DFT results

MACE-MPA-0 (machine-learned potential) run on WNbSi₄ in No. 65 finished: cell volume per atom = 13.9 Å3/atom
DFT (PBEsol) run on Hg4S3Te in P-4m2 finished: cell length a = 4.291 Å, cell length c = 12.01 Å
DFT (PBE) run on M'-TaYO₄ in No. 13 finished: cell volume per atom = 12.6 Å3/atom [experiment: volume = 12.21 Å³/atom (diffraction)]
MACE-MPA-0 (machine-learned potential) run on MoSi₄C₅ in No. 156, neutral Si vacancy (site 1 of 4), 40-atom supercell, elemental reference states finished: ΔEf = 5.24 eV
DFT (PBEsol) run on GaVS4 in Cmcm, (110) surface, 16.9 Å film finished: ionization potential = 4.44 eV
DFT (PBEsol) run on HfSnSi2O8 in I-4m2, Bi substituting for Si (site 2 of 2), 1 in 6 (remark: doubtful) finished: substitution energy = 8.82 eV
DFT (PBEsol) run on MgAuCa₆(100) surface in No. 12, 11.8-Å-thick slab finished: N(E) within ~0.2 eV of EF = 1.023 states/eV per atom
DFT (PBEsol) run on rhombohedral WS₂ finished: hole conductivity effective mass (directional harmonic mean) = 0.678 m0 [experiment: WS2 (single layer, P63/mmc): hole mass = 0.4 m_e (monolayer, film, 110 K, ARPES)]